Calculated properties

At the r2SCAN level, SiSn (Iba2) shows a volume of 25 Å³/atom.

At the HSE06 level, Sc3C (R-3m) shows a calculated band gap of 0.0 eV.

At the r2SCAN level, Ca3Al2O6 (I4/mmm) (at 6 GPa) shows a volume of 11 Å³/atom. Experiment gives Ca3Al2O6 (Pm-3m) at ambient pressure a volume of 13.43 Å³/atom (diffraction).

At the PBEsol+U level, CaFeOS (P21) shows a largest spin moment on one atom of 3.679 μB.

According to PET-OMat-S (machine-learned potential), Mg3Cu2ZnSi2 (P3m1) has a lowest optical phonon at the zone centre (negative if imaginary) of 74.05 cm⁻¹.

At the PBEsol level, Cs4Bi3SbN4 (Cm) (remark: doubtful: the cell isn't fully relaxed) shows a formation energy of -0.3 eV/atom.

According to rSCAN, CaPbTe2 (R-3m) (remark: doubtful: it includes the strain energy of another functional's geometry) has a formation energy of -1.2 eV/atom.

At the WC level, rock-salt ZrC shows a volume of 13 Å³/atom. Experiment gives ZrC (Fm-3m) a volume of 12.98 Å³/atom (298 K, diffraction).

At the PBEsol level, ZnCd3As4O14 (C2) (remark: doubtful: the cell and its end members may not have kept one structure) shows an energy of mixing from Zn2As2O7 and Cd2As2O7 in the C2/c structure of 1.014 meV/atom.

At the PET-MAD-S 1.6 (machine-learned potential) level, Cu2CdTiS4 (I-42m) shows an elastic constant C44 of 24.04 GPa, a Poisson's ratio (Hill average) of 0.391, a longitudinal speed of sound in a polycrystal of 4.897 km/s, a transverse speed of sound in a polycrystal of 2.070 km/s and an elastic Debye temperature of 256.6 K.

At the PBEsol level, NbTa2MoB4 (Amm2) (remark: without LO-TO splitting) shows a highest zone-center phonon frequency of 689 cm-1.

At the AM05 level, Hf3TiRh4Bi4 (P-43m) shows a hole mass (harmonic mean over directions) of 0.348 m_e, a shear modulus (Hill average) of 53.71 GPa, a Young's modulus (Hill average) of 142.8 GPa, an elastic constant C11 of 215.1 GPa and an elastic constant C12 of 101.8 GPa.

According to HSE06, YTaN2O (Pmc21) has a lowest optical phonon at the zone centre (negative if imaginary) of 91.74 cm⁻¹.

At the HSE06 level, CuAl3As2Se2 (P-4m2) shows a formation energy of -0.7 eV/atom.

According to MACE-MPA-0 (machine-learned potential), YCuGa2Al4 (P4/mmm) has a bulk modulus of 91 GPa.

According to DD-r²SCANH, SbS2 (C2/m) (+1% biaxial strain parallel to (001), zero out-of-plane strain) has a calculated band gap of 1.4 eV.

According to OFR2, In3AsSb2 (P-3m1) has a density of states within about 0.2 eV of the Fermi level of 0.552 states/eV per atom.

At the PET-MAD-S 1.6 (machine-learned potential) level, KInS (Cmcm) shows a formation energy of -1.0 eV/atom.

At the PBEsol level, Ge7Sn9 (P3m1) shows a bulk modulus of 51 GPa.

At the r²SCAN+rVV10 level, Sr2NiCuSb2 (P-6m2) shows a density of states within about 0.2 eV of the Fermi level of 0.546 states/eV per atom.

At the SevenNet-l3i5 (machine-learned potential) level, Cr2InB2 (Cmmm) shows a lowest optical phonon at the zone centre (negative if imaginary) of 83.04 cm⁻¹.

At the r2SCAN level, InGa5P3As3 (P3m1) (remark: without LO-TO splitting) shows a highest zone-center phonon frequency of 371 cm-1.

At the PBEsol level, LiHfRhPb (F-43m) shows a formation energy of -0.5 eV/atom.

At the CHGNet 0.3.0 (machine-learned potential) level, Co3Ge (I4/mmm) (remark: without LO-TO splitting) shows a highest zone-center phonon frequency of 148 cm-1.

At the TASK level, CuMn2InS4 (I-42m) (on the lattice of CuMn2InSe4) shows a net magnetic moment of 0.0 μB/atom.

According to r2SCAN, Ta2W2Ru (P-1) has a density of states within about 0.4 eV of the Fermi level of 0.696 states/eV per atom.

At the HISS level, IrAl4 (R-3m) shows a density of states within about 0.2 eV of the Fermi level of 0.326 states/eV per atom.

According to r2SCAN, PbGe7 (I-42m) (remark: metallic, and in good metals electrons carry most of the heat; the lattice part leaves out scattering by electrons, so may be too high) has a lowest optical phonon at the zone centre (negative if imaginary) of 59.66 cm⁻¹, a mean lattice thermal conductivity at 300 K of 15.78 W/(m K), a lattice thermal conductivity across the c axis at 300 K of 16.49 W/(m K), a lattice thermal conductivity along the c axis at 300 K of 14.36 W/(m K) and a mean lattice thermal conductivity at 300 K with a single isotope of each element of 16.58 W/(m K).

At the r2SCAN level, Co3GeAl2 (P4/mmm) shows a net magnetic moment of 0.3 μB/atom.

At the r²SCAN+SOC level, Ca2HgCuP2 (P-6m2) shows a formation energy of -0.7 eV/atom.

According to DSH, NaCa2AgBr6 (R3) has a calculated band gap of 6.3 eV.

At the PET-OMAD-S (machine-learned potential) level, Sc3In2N5 (R-3m) shows a shear modulus (Hill average) of 110.4 GPa, a Young's modulus (Hill average) of 277.4 GPa, an elastic constant C11 of 374.5 GPa, an elastic constant C12 of 116.2 GPa, an elastic constant C13 of 97.52 GPa and an elastic constant C33 of 341.6 GPa.